rhombohedral PbK4CS in R3m was studied in PBE+D3 (remark: doubtful), where its hole effective mass (harmonic mean over directions) equals 2.883 m_e.
Within DFT-PBEsol, α-VNaO2 (remark: not the ground state) is found to have a mean density of states in a window of roughly ±0.2 eV centred on EF of 0.762 states/eV per atom, a Fermi velocity averaged over the Fermi surface of 0.945 10⁵ m/s, a spin polarization around the Fermi energy of 93.40 % and a maximum site-projected spin moment of 1.782 μ_B. As measured, VNaO2 (C2/m) has an ordered moment of 0.98 μB (powder, for V).
Within MACE-MPA-0 (machine-learned potential), hexagonal ZnCa3O4 in P-6m2 is found to have a cell volume per atom of 15.6 Å^3/atom.
rhombohedral Sn3ZrS8 in R-3m was studied in PET-OMAD-S (machine-learned potential), where its elastic stiffness c44 equals 23.62 GPa.
Within DFT-PBE, tetragonal Ni3Pt3Fe2 in P-4m2 (-3% (001) biaxial strain, out-of-plane dimension fixed) is found to have a net magnetic moment μ of 1.16 Bohr magnetons per atom.
Within PET-OMAD-S (machine-learned potential), rhombohedral Zr2CSi in R-3m is found to have a formation energy from the elements of -0.82 eV atom⁻¹.
Within DFT-PBEsol, Al3GaP4 in P-43m (+1.5% uniaxial strain along [001], other dimensions held) (remark: without LO-TO splitting) is found to have a highest optical phonon frequency at Γ of 427 1/cm.
orthorhombic MnGaSr2O5F in Pmmm was studied in DFT-PBE (remark: not the ground state), where its net magnetic moment μ equals 0.30 Bohr magnetons per atom.